First-principles data

| compound | space group | theory | result | measured |
|---|---|---|---|---|
| Ba2NF | P-3m1, trigonal | r2SCAN | crystallographic density D_x 5.760 g/cm³; mean nearest-neighbor separation 2.765 Å; lattice parameter along the a axis 3.868 Å; unit-cell edge length c 6.845 Å; mean distance between the barium site and the 6 closest atoms 2.817 Å | - |
| InGa5N2As4 | Pm, monoclinic | PBEsol | crystallographic density D_x 5.717 g/cm³; mean nearest-neighbor separation 2.195 Å; lattice parameter along the a axis 6.562 Å; unit-cell parameter b 3.806 Å; unit-cell edge length c 9.201 Å; lattice parameter β (conventional cell) 90.13 ° | - |
| aluminum niobium nitride (Al3Nb3N8) | Pm, monoclinic | PBEsol | crystallographic density D_x 4.223 g/cm³; mean nearest-neighbor separation 1.894 Å; lattice parameter along the a axis 7.752 Å; unit-cell parameter b 3.315 Å; unit-cell edge length c 8.061 Å; lattice parameter β (conventional cell) 116.4 ° | - |
| Rh-Al compound RhAl3 | Pm-3m, cubic | PBEsol | crystallographic density D_x 5.341 g/cm³; mean nearest-neighbor separation 2.724 Å; lattice parameter along the a axis 3.852 Å; mean distance between the rhodium site and the 12 closest atoms 2.724 Å | - |
| tungsten vanadium oxide (WV3O8) | Cmmm, orthorhombic | PBE | crystallographic density D_x 6.137 g/cm³; mean nearest-neighbor separation 1.933 Å; lattice parameter along the a axis 6.518 Å; unit-cell parameter b 6.620 Å; unit-cell edge length c 5.828 Å; mean distance between the vanadium site and the 6 closest atoms 1.973 Å | - |
| zinc tin oxide (ZnSn3O4) | P4/mmm, tetragonal | PBE | crystallographic density D_x 5.555 g/cm³; mean nearest-neighbor separation 2.176 Å; lattice parameter along the a axis 3.423 Å; unit-cell edge length c 12.39 Å; mean distance between the zinc site and the 6 closest atoms 2.249 Å | - |
| ZrNbSiGe | Pmm2 | LDA | crystallographic density D_x 7.078 g/cm³; mean nearest-neighbor separation 2.630 Å; lattice parameter along the a axis 3.717 Å; unit-cell parameter b 7.469 Å; unit-cell edge length c 4.815 Å; mean distance between the niobium site and the 10 closest atoms 2.821 Å | - |
| tungsten molybdenum selenide (WMoSe4) | P-6m2, hexagonal | rev-vdW-DF2 | crystallographic density D_x 8.021 g/cm³; mean nearest-neighbor separation 2.543 Å; lattice parameter along the a axis 3.302 Å; unit-cell edge length c 13.06 Å; mean distance between the selenium site and the 3 closest atoms 2.543 Å | - |
| aluminum indium phosphide (AlIn5P6) | Cm, monoclinic | PBE | crystallographic density D_x 4.297 g/cm³; mean nearest-neighbor separation 2.492 Å; lattice parameter along the a axis 7.193 Å; unit-cell parameter b 12.46 Å; unit-cell edge length c 7.193 Å; lattice parameter β (conventional cell) 109.4 ° | - |
| rutile GeO2 | P42/mnm, tetragonal | PBE | crystallographic density D_x 5.936 g/cm³; mean nearest-neighbor separation 1.900 Å; lattice parameter along the a axis 4.489 Å; unit-cell edge length c 2.905 Å; mean distance between the germanium site and the 6 closest atoms 1.916 Å | density 6.239 g/cm³ (tetragonal, 298 K), a = 4.396 Å (298 K, X-ray powder diffraction) |
| Er-Ag-Sn compound ErAgSn | F-43m, cubic | PBEsol | crystallographic density D_x 8.798 g/cm³; mean nearest-neighbor separation 2.890 Å; lattice parameter along the a axis 6.674 Å; mean distance between the silver site and the 8 closest atoms 2.890 Å | - |
| Ca2P | R-3m | PBE+D3(BJ) | crystallographic density D_x 1.878 g/cm³; mean nearest-neighbor separation 2.810 Å; lattice parameter along the a axis 4.162 Å; unit-cell edge length c 19.64 Å; mean distance between the phosphorus site and the 6 closest atoms 2.810 Å | - |